Calculated properties

orthorhombic Ge₂Se₃Sn₂Te (Pmmm) / PET-OMat-S (machine-learned potential) / lowest ω_opt(Γ) (< 0 if imaginary) -122.7 cm⁻¹
hexagonal In₂SSe (P-6m2) / PBE0@PBE / computed smallest valence-to-conduction band gap at the same k-point 1.933 eV
rhombohedral CHfMoN (R3m) / RPBE / DOS within ~0.2 eV of EF 0.397 states/eV per atom / mean Fermi speed 5.047 10⁵ m/s
tetragonal HgMg₂Se₄Zn (P4mm) / r2SCAN / DOS within ~0.2 eV of EF 0.099 states/eV per atom
monoclinic AlBi₃Ga₃P (Cm) / PBE / volume 29.9 Å^3/atom
hexagonal CN₂Nb₂Ta (P-6m2) / PET-MAD-S 1.6 (machine-learned potential) / volume 11.1 Å^3/atom
hexagonal GeHfRh (P-62m), uniaxially strained by +2% along [0001] / r2SCAN / volume 16.3 Å^3/atom
C, atomically thin sheet, strained -1% along both in-plane axes / r2SCAN / vacuum work function 4.18 eV
tetragonal KLaO₆Ti₂ (P4/mmm) / AM05 (remark: doubtful) / hole eff. mass (directional harmonic avg.) 1.417 mₑ
trigonal C₂PdRb₂ (P-3m1) / GW (G0W0@LDA) (remark: doubtful: the result may have an error that comes from the set-up or the analysis) / computed smallest valence-to-conduction band gap at the same k-point 2.376 eV [measured: smallest direct gap = 2.77 eV (powder, diffuse reflectance)]
triclinic AlIn₃N₆Sc₂ (P1), at a pressure of 5 GPa / PBE / volume 14.1 Å^3/atom
TaNbP2 (Imm2), +4.5% uniaxial strain along [010] / MACE-MPA-0+D3(BJ) (machine-learned potential) / elastic strain energy 28.73 meV per atom / uniaxial stress (tension positive) 13.04 GPa
monoclinic CdHgS₂ (Cm), uniaxially strained by +1% along [100] / Stillinger-Weber (force field) / elastic strain energy 0.636 meV per atom / uniaxial stress (tension positive) 0.795 GPa
rhombohedral AlMn₂NbS₆ (R3) / revPBE / DOS within ~0.2 eV of EF 0.312 states/eV per atom / near-EF spin polarization -86.78 % / largest local spin magnetic moment μ_spin 3.792 Bohr magnetons
monoclinic LaNbO₄ (P2/c) / HSE06@PBE / computed bandgap energy 5.35 eV [measured: LaNbO4 (monoclinic fergusonite, C2/c): band gap = 4.35 eV (powder, UV-vis diffuse reflectance)]
HfSe₈Sn₃, atomically thin sheet, strained -2% along both in-plane axes / PBEsol / mean nearest-neighbour distance 2.673 Å / thickness excluding van der Waals radii 3.307 Å / minimum first-shell distance around Sn 2.680 Å / d_max from Sn to its first coordination shell 2.740 Å
rhombohedral LaO₆RuSr₂ (R-3) / MACE-MPA-0 (machine-learned potential) (remark: without LO-TO splitting) / highest optical phonon frequency at Γ 691 cm⁻¹
hexagonal GaInLa (P-6m2), biaxially strained by +0.75% in the (10-10) plane / PBE+D3(BJ) / DOS within ~0.2 eV of EF 0.510 states/eV per atom / mean Fermi speed 5.492 10⁵ m/s
GeSi2Sb4 (P21/m) / PBE / ΔHf 0.34 eV atom⁻¹
cubic Ba₃Ca (Pm-3m) / r2SCAN / theoretical density 3.093 g/cm3 / mean nearest-neighbour distance 4.411 Å / unit-cell parameter a 6.238 Å / minimum pair distance r_min around Ca sites 4.411 Å
tetragonal NbO₆ScSr₂ (I4/m) / PBEsol / ΔHf -3.23 eV atom⁻¹
2H-AlP, biaxially strained by -1.2% in the (11-20) plane / MACE-MPA-0+D3(BJ) (machine-learned potential) / lowest ω_opt(Γ) (< 0 if imaginary) 98.95 cm⁻¹
rhombohedral Hf₄N₅Zr (R-3m), uniaxially strained by -0.5% along [11-20] / MACE-MPA-0 (machine-learned potential) / volume 11.8 Å^3/atom
tetragonal CdS₂Zn (P-4m2) / r2SCAN / computed bandgap energy 1.89 eV
rhombohedral AlGa₂O₆Sc (R3) / SevenNet-0 (machine-learned potential) / Voigt–Reuss–Hill shear modulus 81.87 GPa / Hill-averaged Young's modulus 215.4 GPa / elastic stiffness coefficient c11 337.6 GPa / elastic stiffness coefficient c12 161.4 GPa / elastic stiffness coefficient c13 117.0 GPa / elastic stiffness coefficient c33 297.0 GPa
trigonal Cd₄HgTe₅ (P3m1) / Stillinger-Weber (force field) / lowest ω_opt(Γ) (< 0 if imaginary) 14.31 cm⁻¹
monoclinic B₄Fe₃Mn (Pm), (001) biaxial strain, ε∥ = +2%, ε⊥ = 0 / PBEsol / magnetic moment 0.68 μ_B/atom
Fe5Co4Pd (P4/mmm) / PBEsol / volume 11.4 Å^3/atom
orthorhombic O₆Sr₂TiZr (Pmm2), at a pressure of 8 GPa / WC / CBM effective mass 1.05 mₑ
trigonal GaIn₅SSe₅ (P3m1), uniaxially strained by +3% along [1-100] / PBEsol+D3 / elastic strain energy 4.207 meV per atom / uniaxial stress (tension positive) 1.790 GPa
Mg2Cd3Co3O8 (Pm) / PBE+U (remark: not the ground state) / magnetic moment 0.56 μ_B/atom
cubic LaLi₂ (Fd-3m) / WC (remark: without LO-TO splitting) / highest optical phonon frequency at Γ 373 cm⁻¹